Computed values

HgMgS₂ (space group Cm) / PET-OMAD-S (machine-learned potential) / compression modulus: 57 GPa
Na₃SbS₄ (space group I4̄3m), pressure: 1 GPa / DFT-PBE / hole effective mass mh* harmonically averaged over directions: 0.949 m_e
wurtzite AlP (space group P6₃mc) / DFT (LDA) (remark: without LO-TO splitting) / top zone-centre optical mode: 440 cm-1
Mo₂SeTe₃ (space group P2₁/m) / DFT-r2SCAN / near-Fermi-level density of states (DOS, window half-width ≈ 0.4 eV): 0.290 states/eV per atom
CoNi2Cu2 (space group I4/mmm) / vdW-DF-C09 (remark: doubtful: it includes the strain energy of another functional's geometry) / ΔEf: 0.10 eV atom⁻¹
gamma-Ni / DFT-PBE / near-Fermi-level density of states (DOS, window half-width ≈ 0.2 eV): 1.594 states/eV per atom / Fermi velocity averaged over the Fermi surface: 2.928 10⁵ m/s / electron spin polarization in an energy window around EF: -78.59 % / largest atomic spin magnetic moment: 0.650 Bohr magnetons / Voigt–Reuss–Hill shear modulus: 95.75 GPa / VRH Young's modulus: 247.5 GPa [expt.: ordered moment = 0.6 μB (fcc, for Ni, 0 K, neutron diffraction), shear modulus = 80 GPa, Young's modulus = 207 GPa (fcc, average)]
WMo₃Se₅Te₃ (space group P3m1), pressure: 8 GPa / rev-vdW-DF2 / atomic volume: 19.8 Å3/atom
wurtzite InSb (space group P63mc), -1% biaxial strain in the (0001) plane / DFT-PBEsol (remark: without LO-TO splitting) / top zone-centre optical mode: 179 cm-1 [expt.: unstrained InSb (zincblende, F-43m): highest zone-centre phonon = 179.6 cm⁻¹ (300 K, polarized micro-Raman)]
Ga₂B₂N₃P (space group P3m1) / r2SCAN+D3(BJ) / ΔEf: -0.15 eV atom⁻¹
MgIrAs₂ (space group R3m) / PET-OMat-S (machine-learned potential) / atomic volume: 23.9 Å3/atom
VSn₂S₆ (space group P3̄m1), ε_[112̄0] = -3%, uniaxial / PBE+D3(BJ) / atomic volume: 20.3 Å3/atom
Ta₂I (space group C2/m) / DFT-PBEsol / compression modulus: 114 GPa
Fe₇CoPtNi₅ (space group P4mm) / EAM (force field) / atomic volume: 11.5 Å3/atom
HgBa₂Ca₂Zn₃O₈ (space group P4/mmm) / DFT-PBEsol / ΔEf: -1.96 eV atom⁻¹
CoGe (space group Pm-3m) / rev-vdW-DF2 / compression modulus: 155 GPa
WReS₄ (space group R3m) / PBE+D3(BJ) / near-Fermi-level density of states (DOS, window half-width ≈ 0.2 eV): 0.654 states/eV per atom
Y2ScIn3N6 (space group C2) / DFT-r2SCAN (remark: doubtful) / hole effective mass mh* harmonically averaged over directions: 0.755 m_e
PdCoOS (space group R3m), +2.4% uniaxial strain along [0001], other dimensions held / AM05 (remark: doubtful) / near-Fermi-level density of states (DOS, window half-width ≈ 0.2 eV): 0.550 states/eV per atom
La3Ge2N3O4 (space group I-4m2) / PET-OMAD-S (machine-learned potential) / compression modulus: 202 GPa
CuBiF₄ (space group R3̄m), pressure: 7.5 GPa / HSE03 / calculated E_gap: 2.26 eV
wurtzite ZnS, ε_[112̄0] = -3%, uniaxial / DFT-PBEsol (remark: without LO-TO splitting) / top zone-centre optical mode: 340 cm-1 [expt.: unstrained ZnS (F-43m): highest zone-centre phonon = 276.9 cm⁻¹ (inelastic neutron scattering at room temperature)]
Co₂NiSi₆ (space group C2/c) / DFT-PBEsol / volumetric mass density: 5.057 g cm⁻³ / mean NN distance: 2.297 Å / lattice constant a: 6.523 Å / unit-cell edge length b: 11.28 Å / c-axis lattice parameter: 6.531 Å / angle β between the conventional lattice vectors a and c: 109.4 deg
HgSnSeTe (space group P4/mmm) / PET-MAD-S 1.6 (machine-learned potential) / elastic modulus C44: 14.12 GPa
Sr2HfZrO6 (space group Amm2) / HSEsol / calculated direct band gap: 5.382 eV